{"compound": "BiRuTe", "space_group": "P2_1/c", "method": "G0W0 with spin-orbit coupling", "calculated bandgap [eV]": 0.54}
{"compound": "LiBiGe3Te5", "space_group": "R3m", "method": "HSE06", "calculated bandgap [eV]": 1.19}
{"compound": "Ba2Cu2HfS5", "space_group": "C2/m", "method": "HSE06", "calculated bandgap [eV]": 1.01}
{"compound": "Sr2ZnTeO6", "space_group": "C2/m", "lab value": "band gap 4.14 eV (powder, 298 K, diffuse reflectance)", "method": "HSE06", "calculated bandgap [eV]": 3.46}
{"compound": "In7GeIrO8", "space_group": "F-43m", "method": "HSE06", "calculated bandgap [eV]": 1.38}
{"compound": "CdZn15Al16O16N16", "space_group": "Cm", "method": "r2SCANh", "calculated bandgap [eV]": 3.19}
{"compound": "Cu32B", "space_group": "Pm-3m", "system": "spin polarization neglected", "method": "r2SCAN", "calculated bandgap [eV]": 0.00}
{"compound": "NdNiP2", "space_group": "Pnma", "method": "r2SCAN", "remark": "4f levels left out", "calculated bandgap [eV]": 0.00}
{"compound": "Zr4InGe7", "space_group": "Pmm2", "method": "r2SCAN", "calculated bandgap [eV]": 0.00}
{"compound": "Cu16In8GaAl7Se16S16", "space_group": "P1", "method": "r2SCANh", "calculated bandgap [eV]": 1.59}
{"compound": "Zr4Ni3As8", "space_group": "P-4m2", "method": "HSE06", "calculated bandgap [eV]": 0.00}
{"compound": "InSbSe3", "space_group": "Pnma", "lab value": "band gap 0.92 eV (optical measurement)", "method": "DD-RSH-CAM with spin-orbit coupling", "calculated bandgap [eV]": 1.64}
{"compound": "PbAl2Te4", "space_group": "P4/nbm", "method": "HSEsol", "calculated bandgap [eV]": 1.42}
{"compound": "PbV12O30", "space_group": "P1", "method": "r2SCAN+U", "calculated bandgap [eV]": 0.24}
{"compound": "Be36(CPN)(CN2)35", "space_group": "Fmm2", "method": "HSE06", "calculated bandgap [eV]": 4.04}
{"compound": "Ag2SiP2", "space_group": "I-42d", "method": "HSE06", "calculated bandgap [eV]": 0.70}
{"compound": "barium cobalt orthosilicate (BaCoSiO4)", "space_group": "P6_3", "method": "HSE06", "calculated bandgap [eV]": 4.44}
{"compound": "Co3InSn2", "space_group": "P6/mmm", "method": "r2SCAN", "calculated bandgap [eV]": 0.00}
{"compound": "Ba3Ti2O7", "space_group": "I4/mmm", "method": "HSE06", "calculated bandgap [eV]": 3.42}
{"compound": "Ag2CdSnSe3S", "space_group": "Pc", "method": "HSE06", "calculated bandgap [eV]": 1.20}
{"compound": "BaGa2As2", "space_group": "P2_1/c", "method": "HSE06", "calculated bandgap [eV]": 1.74}
{"compound": "Y8Si7CO28", "space_group": "Cm", "method": "r2SCAN0", "calculated bandgap [eV]": 7.34}
{"compound": "AuIn17Se27", "space_group": "P1", "method": "HSE06", "calculated bandgap [eV]": 1.20}
{"compound": "Ce3FeC3", "space_group": "Cmcm", "method": "r2SCAN", "calculated bandgap [eV]": 0.00}